Calculated properties

crystal, space group, case, method, remark, calculated band gap [eV], experiment
cobalt nickel silicide CoNi₄Si₁₀, R3̄m, uniaxially strained by -3% along [0001], PBE, -, 0.00, -
Zn₂HfSiO₆, R3, -, LDA, -, 3.49, -
Lu₂CH₂, I4̄m2, -, rev-vdW-DF2, -, 0.53, -
GeSi₂O₆, C2, uniaxially strained by -2.4% along [001], GW (G0W0 from PBE), -, 7.65, -
ordered Co₂Hf₀.₅Zr₀.₅Si₂, C2/m, +2% (010) biaxial strain, LDA, -, 0.00, -
zirconium oxide ZrO₂, P4₂/nmc, -3.6% (110) biaxial strain, GW (G0W0 from PBE), -, 5.18, "unstrained ZrO2 (tetragonal, P42/nmc): band gap = 5.8 eV"
SrZrPd2Bi2, R3m, -1% uniaxial strain along [1-100], PBE, -, 0.00, -
Ru₅Ni₃ intermetallic, Pmm2, "(001)-plane biaxial strain: -3.6%, cell clamped out of plane", PBEsol, -, 0.00, -
ordered WSe₁.₅Te₀.₅, P3m1, +0.5% (0001) biaxial strain, rev-vdW-DF2, -, 0.81, -
ordered SrZr₀.₅Ti₀.₅O₃, I4/m, -, HSE06, -, 4.26, -
TiSi₃O₈, P3m1, +1.5% (101̄0) biaxial strain, optB88-vdW, -, 4.01, -
TaPtSi2, P4/mmm, -, PBEsol, -, 0.00, -
ordered GaP₀.₄As₀.₆, R3m, -, RPBE, -, 0.44, "GaP0.4As0.6 (alloy, F-43m): band gap = 1.91 eV (300 K)"
Sr2GaAl2Ge, Pmm2, "+1.5% biaxial strain in the (100) plane, other dimensions held", PBE, -, 0.00, -
calcium cobalt oxide CaCo₂O₄, Pnma, -, HSE06, -, 3.49, -
yttrium scandium indium arsenide Y₃Sc₂InAs₆, P3m1, -, HSE06, -, 0.00, -
ordered Mg₀.₂₅Cd₀.₂₅Zn₀.₅S, Amm2, +3.6% (010) biaxial strain, HSE06@PBE, -, 2.59, -
tungsten molybdenum oxide WMo₂O₆, P3m1, -, PBE0@PBE, -, 1.88, -
strontium platinum arsenide SrPt₂As₂, P4/nmm, uniaxially strained by -1.5% along [100], PBE, -, 0.00, "unstrained SrPt2As2 (CaBe2Ge2 type, P4/nmm): band gap = 0 eV (a metal, no gap)"
ordered Sn₀.₃₇₅Si₀.₁₂₅Ge₀.₅, Cm, "(001)-plane biaxial strain: +1%, cell clamped out of plane", WC, -, 0.00, -
zirconium tungsten nitride ZrW₂N₃, I4/mmm, -, PBEsol, -, 0.00, -
AlGa3B4N4P4, P-6m2, +3% biaxial strain in the (0001) plane, HSE06@PBE, "doubtful: the k-points may have missed a band edge, or a crossing of bands", 0.63, -
Co5AgSn2, Amm2, at 5 GPa, PBEsol, -, 0.00, -
HfPtGe2, Pmn21, -2% biaxial strain in the (001) plane, r2SCAN, -, 0.00, -
barium titanium oxide BaTi₂O₅, C2, -2.4% (100) biaxial strain, PBEsol, -, 2.01, "BaTi2O5 (C2): optical gap = 3.4 eV (roughly, at an unstated temperature, from the optical absorption edge, on a single crystal)"
Mo4SSe5Te2, Pm, -0.75% uniaxial strain along [010], PBE+rVV10L, -, 0.45, -
ordered Mg₀.₂₅Cd₀.₂₅Zn₀.₅O, C2, "chemically ordered, C2", PBE0, -, 3.23, -
GeSe, -, "two-dimensional crystal, in-plane strain: -2%, biaxial", LDA, -, 0.51, -
Eu2AgCuSb2, P-6m2, -, PBEsol, -, 0.00, -
lithium sodium antimonide Li₂NaSb, Fm3̄m, with the lattice vectors of Li₂NaBi, PBEsol0, -, 1.93, -
Ag₃Li₃Sn₂ intermetallic, Pmm2, with the lattice vectors of Ag₃Zn₃Sn₂, PBE, -, 0.00, -
ordered K₃OBr₀.₅I₀.₅, P4/mmm, -, HSE06@PBE, -, 2.39, -